Crystal, Space group, Case, Functional, Remark, Average electron effective mass [m₀], observed
orthorhombic TiSi3O8, #65, -0.8% biaxial strain in the (100) plane, LDA, -, 1.70, -
2H delafossite copper gallium oxide, -, -, PBEsol, -, 0.48, -
Na3NbO8, I-42m, -, PBE, doubtful, 2.41, -
sodalite-type Cd4Al6O12S, -, "-3% uniaxial strain along [111], other dimensions held", PBE, -, 0.38, -
rhombohedral MgZnSn2O6, #146, at 4 GPa, PBEsol, -, 0.24, -
monoclinic BiSbSe3, #9, -, mBJ, -, 0.48, -
tetragonal Zn4GeSiO8, #82, +3% uniaxial strain along [100], PBE, -, 0.29, -
orthorhombic W3MoSe6Te2, #25, -, PBE+D3(BJ), "doubtful: the k-points may have missed a band edge, or a crossing of bands", 0.63, -
SrTiO3, Pm-3m, on the lattice of SrSnO3, r²SCAN, -, 0.68, "SrTiO3 (Pm-3m): electron mass 1.8 mₑ (roughly, a density-of-states mass, at light doping, below 9 K, from the electronic specific heat, on Nb-doped single crystals)"
trigonal MgCd2ZnS4, #156, "+1.6% uniaxial strain along [11-20], other dimensions held", PBEsol, -, 0.16, -
rhombohedral Al6ScInN8, #166, -, PBE, -, 0.71, -
rhombohedral GeSi9, #160, +1.5% biaxial strain in the (0001) plane, LDA, -, 0.27, -